DFT results

Crystal & Space group & Case & expt. & Method & Volume [Å³/atom] \\
\hline
fluorite-type platinum dialuminide & Fm$\bar{3}$m & +1.6% (110) biaxial strain & unstrained PtAl2 (Fm-3m): volume 17.20 Å³/atom (diffraction) & SevenNet-l3i5 (machine-learned potential) & 17.6 \\
rock-salt InN & Fm-3m & - & InN (P63mc): volume 15.39 Å³/atom (diffraction) & PET-OMat-S (machine-learned potential) & 13.1 \\
niningerite (magnesium sulfide) & - & at 5 gigapascals & MgS (Fm-3m) at ambient pressure: volume 17.61 Å³/atom (diffraction) & r²SCAN+D3(BJ) & 16.3 \\
zincblende cadmium selenide & - & ε_[001] = -2.4%, uniaxial & unstrained CdSe (P63mc): volume 28.05 Å³/atom (diffraction) & DFT (LDA) & 27.6 \\
MoB & P-6m2 & - & MoB (I41/amd): volume 10.23 Å³/atom (diffraction) & MACE-MPA-0 (machine-learned potential) & 11.3 \\
MgCN2 & R-3m & +1.2% biaxial strain in the (0001) plane & - & MACE-MPA-0 (machine-learned potential) & 11.7 \\
omega-phase titanium & - & at 6 gigapascals & Ti (P63/mmc) at ambient pressure: volume 17.66 Å³/atom (diffraction) & LAK & 17.0 \\
sinoite (disilicon dinitride oxide) & - & ε_[010] = +1%, uniaxial & unstrained Si2N2O (Cmc21): volume 11.76 Å³/atom (diffraction) & DFT-PBEsol & 12.1 \\
cubic palladium & Fm$\bar{3}$m & at 8 gigapascals & Pd (Fm-3m) at ambient pressure: volume 14.71 Å³/atom (diffraction) & DFT-PBE & 14.7 \\
γ-magnesium orthogermanate & - & +1.5% (001) biaxial strain & unstrained Mg2GeO4 (Fd-3m): volume 10.01 Å³/atom (diffraction) & DFT-PBEsol & 10.2 \\
cubic silver hexachloroplatinate & Fm$\bar{3}$m & - & - & PET-OMat-S (machine-learned potential) & 24.1 \\
tetragonal ordered AlP$_{0.5}$As$_{0.5}$ & I$\bar{4}$2d & - & - & PET-OMAD-S (machine-learned potential) & 21.6 \\
wurtzite boron arsenide & - & - & BAs (F-43m): volume 13.63 Å³/atom (diffraction) & GFN1-xTB (tight binding) & 13.1 \\
hexagonal YGa$_{2}$ & P6/mmm & - & volume 21.10 Å³/atom (diffraction) & DFT (LDA) & 19.6 \\
2H-LiNbS$_{2}$ & - & at 6 gigapascals & LiNbS2 (P63/mmc) at ambient pressure: volume 15.49 Å³/atom (diffraction) & DFT-PBEsol & 14.4 \\
trigonal AlBNP & P3m1 & +1.6% (0001) biaxial strain & - & PET-MAD-S 1.6 (machine-learned potential) & 11.8 \\
cubic calcium hexafluoroplumbate & Fm$\bar{3}$m & - & - & PET-MAD-S 1.6 (machine-learned potential) & 20.1 \\
B2AsSb & P-4m2 & - & - & DFT-PBE & 16.2 \\
δ-TiH2 & Fm-3m & at 6 GPa & TiH2 (Fm-3m) at ambient pressure: volume 7.25 Å³/atom (diffraction) & DFT-PBEsol & 6.7 \\
KH & Fm-3m & - & volume 23.15 Å³/atom (diffraction) & r²SCAN+D4 & 22.3 \\
cubic Li$_{3}$Au & Fm$\bar{3}$m & ε_[001] = +3%, uniaxial & unstrained Li3Au (Fm-3m): volume 15.64 Å³/atom (diffraction) & DFT-r2SCAN & 15.3 \\
rock-salt CaSe & Fm-3m & -1% biaxial strain in the (001) plane & - & DFT-PBE & 26.1 \\
hexagonal tungsten mononitride & P6$_{3}$/mmc & - & WN (P-6m2): volume 10.23 Å³/atom (diffraction) & DFT-PBE & 10.4 \\
tetragonal Sc$_{2}$YN$_{3}$ & I4/mmm & - & - & PET-OMAD-S (machine-learned potential) & 12.3 \\